Computed values

DFT (LDA) predicts that Mo substituting for Fe in bcc Fe (Im-3m) (1 in 32) has a substitution energy of 0.12 eV. PBEsol0 predicts that the (001) surface of anhydrite (CaSO4) (Cmcm) (10.5 Å film) has a calculated lowest direct band-gap energy E_dir of 8.597 eV. DFT-PBEsol gives Mg₃CdZn₂O₆ (P3m1, #156) a unit cell dimension a of 3.044 Å and a cell parameter along the c axis of 15.03 Å. PW91 gives an isolated sheet of ordered ZrTe₀.₅Se₁.₅ (remark: doubtful: it includes the strain energy of another functional's geometry) a heat of formation of -1.28 eV per atom. DFT-PBEsol predicts that the (010) surface of BiSb₃Te₆ (Cm, #8) (film thickness 4.3 Å) has a surface formation energy of 0.24 J m⁻². As measured, Nb2O5 (monoclinic) has a formation enthalpy of -1897 kJ/mol (298 K). MACE-MPA-0 (machine-learned potential) gives Nb2O5 (Cm) a heat of formation of -2.66 eV per atom. In the lab, WS2 (R3m) shows an optical gap of 2.12 eV (nanostructure, 1 layer, 12 K, reflection contrast). PBE0@PBE gives an isolated sheet of 3R-WS₂ (R3m, #160) (3-layer stack) a calculated bandgap energy of 2.29 eV. DFT-PBEsol gives NaLiGeTeO₆ (R3, #146) (remark: doubtful) a hole conductivity effective mass (directional harmonic mean) of 4.631 m_0. DFT (LDA) predicts that a Br-for-Se substitution (site 2 of 6) in a sheet of ordered Zr₀.₇₅Hf₀.₂₅Se₂ (1 out of 24) (remark: doubtful) has a vacuum work function of 5.05 eV. WC predicts that the (001) surface of W₂MoSi₆ (C222, #21) (film thickness 6.6 Å) (remark: doubtful: it includes the strain energy of another functional's geometry) has a surface formation energy of 2.37 J m⁻². HSE06@PBE gives CuAu-ordered Al₀.₅Ga₀.₅N (P-4m2, #115) a calculated bandgap energy of 4.18 eV. PBE+D3 gives neutral antisite Se on the Sb sublattice (6-fold site) in Sb₂SSeTe (R3m, #160) (35-atom supercell, elemental reference states) (remark: doubtful: it includes the strain energy of another functional's geometry) an energy of formation of 1.49 eV. DFT-PBEsol gives a neutral monovacancy in Ta (Im-3m, #229) (supercell of 32 atoms) a mean radial shift ⟨Δr⟩ of the defect's first neighbours (negative if inward) of -0.149 Å and a maximum host-atom displacement of 0.149 Å. In the lab, bulk Sb2Se1.5Te1.5 (alloy) shows an optical gap of 0.09 eV (optical properties). r²SCAN+rVV10 gives an isolated sheet of ordered Sb₂Se₁.₅Te₁.₅ (Cm, #8) (2-layer stack) a calculated bandgap energy of 0.44 eV. DFT (LDA) gives the (101) surface of CuAl2-type CrSb₂ (film thickness 8.6 Å) (remark: doubtful: it includes the strain energy of another functional's geometry) a surface formation energy of 0.94 J m⁻². PBE+D3 predicts that an isolated sheet of ordered InSe₀.₅S₀.₅ (R3m, #160) (1 monolayer) (remark: doubtful: it includes the strain energy of another functional's geometry) has a heat of formation of -0.51 eV per atom. DFT-PBE gives a neutral Pb-on-Si antisite in PbSiC2 (R3m) (under -1% of biaxial strain in the (0001) plane (on the ordered crystal's own axes), 28-atom cell, from the pure elements) (remark: doubtful) an energy of formation of 2.69 eV. DFT-PBE predicts that LiS (P6₃/mmc, #194) (remark: doubtful) has a static k value of 13.5. PBE0@PBE gives the (11-20) surface of CuPt-type In₀.₅Al₀.₅P (film thickness 8.0 Å) an electron affinity (EA) of 3.54 eV. DFT-PBEsol gives ordered Sn₀.₅Ge₂.₅N₄ (Pm, #6) an average distance d_avg from Sn to the 4 nearest atoms of 1.992 Å and an average distance d_avg from Ge to the 4 nearest atoms of 1.854 Å. HSEsol predicts that a neutral H interstitial defect in ScInAlN₃ (P3m1, #156) (supercell of 24 atoms) has a calculated widest DOS gap near the Fermi level EF of 2.542 eV and a calculated highest occupied to lowest unoccupied eigenvalue gap of 0.000 eV. DFT (LDA) gives an isolated sheet of Sb₂Se₂Te (R-3m, #166) (1 monolayer) an electron affinity (EA) of 4.93 eV. DFT-PBE predicts that the (110) surface of zinc-blende Si₀.₅Ge₀.₅ (F-43m, #216) (13.8 Å layer with hydrogen surface passivation) has an ionisation energy of 4.52 eV. DFT-r2SCAN gives a neutral vacancy on the Si sublattice (site 14 of 15) in ordered Ge₀.₀₆₂₅Si₀.₉₃₇₅ (Cm, #8) (supercell of 48 atoms) (remark: doubtful: the moment doesn't fit the electron count, so bands are partly filled on this k-mesh) a total spin magnetic moment of the cell of 1 μB and a largest atomic spin magnetic moment of 0.217 μB.